Simulation summary

Q: What does DFT (PBE) give for ZrNbN2 (P4/mmm) (+2.4% biaxial strain in the (001) plane)?
A: The average volume per atom is 11.9 A^3/atom.

Q: What does MACE-MPA-0 (machine-learned potential) give for gallium nitride?
A: The single-crystal elastic constant C44 is 83.61 GPa, the ν_VRH is 0.230, the theoretical Vickers hardness (Hv, empirical model) is 15.41 GPa, the longitudinal sound velocity vl (polycrystalline) is 6.994 km s⁻¹, the S-wave velocity of the polycrystalline material is 4.140 km s⁻¹ and the Debye temperature (elastic) is 601.8 K.
Experiment gives GaN (P63mc) a C44 of 105 GPa (single crystal, 300 K), a Poisson's ratio of 0.18 (single crystal, 298 K), a nanoindentation hardness of 15.5 GPa (wurtzite, 300 K), a longitudinal speed of sound of 8 km/s (wurtzite), a transverse speed of sound of 4.44 km/s (from the single-crystal elastic constants) and a Debye temperature of 608 K.